* Co$_{2}$FeAl (Fm$\bar{3}$m), ε$_{biax}$ = +2.4% in the (110) plane: DFT-LDA electronic DOS in a window of about ±0.2 eV centered on the Fermi energy 0.382 states/eV per atom, average Fermi velocity 4.720 10⁵ m/s, spin polarization P close to the Fermi level 19.69 %, largest local spin magnetic moment μ$_{spin}$ 2.649 Bohr magnetons; vs measured: CoFe0.5Al0.5 (Pm-3m): ordered moment 2.68 μB (film, 10 nm, for Fe, 300 K, XMCD sum rules)
* La$_{2}$MnZnAs$_{2}$S$_{2}$ (P$\bar{4}$m2), ε$_{biax}$ = +1% in the (100) plane: DFT (PBEsol) c 9.029 Å, ρ 5.718 g/cm^3, average distance from each atom to its closest neighbor 2.655 Å, min. La–1NN distance 2.742 Å, first-shell La bond distance (max.) 2.746 Å, lattice strain perpendicular to the (100) planes -0.969 %
* molybdenum mononitride (MoN) (Pnma), -1.6% uniaxial strain parallel to [001]: r2SCAN meta-GGA a 5.659 Å, lattice parameter b 2.863 Å, c 4.941 Å, ρ 9.122 g/cm^3, average distance from each atom to its closest neighbor 2.149 Å, min. Mo–1NN distance 2.149 Å; vs measured: unstrained MoN (hexagonal): density 9.2 g/cm³ (298 K)
* Cs$_{2}$CdSnTeSe$_{3}$ (Cm): DFT (PBEsol) orientationally averaged effective hole mass (harmonic average) 0.531 m₀
* In$_{3}$ScO$_{6}$ (R$\bar{3}$), shear strain of +1.8% between the [11$\bar{2}$0] and [0001] directions: HSE06 hybrid DFT calculated band gap 3.40 eV
* Ba$_{2}$ZnUO$_{6}$ (Fm$\bar{3}$m): M08-HX calculated band gap 7.40 eV
* B$_{5}$P$_{2}$BiSb$_{2}$ (R3m): HSE06 hybrid DFT calculated band gap 0.55 eV
* HfZrSi$_{2}$O$_{8}$ (P$\bar{4}$2m): DSH strong-absorption onset (α = 10 μm⁻¹) 7.101 eV, reflectivity R(λ = 589 nm) 10.74 %, index of refraction n for 589 nm light 1.975, Im(ñ) at 589 nm 0.000, index of refraction n for 193 nm light 2.276, Im(ñ) at 193 nm 0.124
* TaRuCoGa (F$\bar{4}$3m), ε$_{biax}$ = +1% in the (111) plane: r2SCAN meta-GGA net spin moment 0.25 Bohr magnetons per atom
* Hf$_{6}$NO (R$\bar{3}$): r2SCAN meta-GGA stiffness matrix element C33 276.0 GPa, stiffness matrix element C44 102.8 GPa, VRH Poisson's ratio 0.264, polycrystalline P-wave velocity 4.581 km s⁻¹, shear sound speed (polycrystalline) 2.595 km s⁻¹, θ$_{D}$^el 332.5 K
* PtZnPb$_{2}$O$_{6}$ (R3), R3 ordered phase, 68% dissimilar pairs: MACE-MPA-0 (machine-learned potential) cell volume per atom 13.6 Å^3/atom
* Bi$_{3}$CuSiSe$_{7}$ (P6$_{3}$): PET-MAD-S 1.6+D3(BJ) (machine-learned potential) (remark: without LO-TO splitting) highest Γ-point phonon frequency 443 cm⁻¹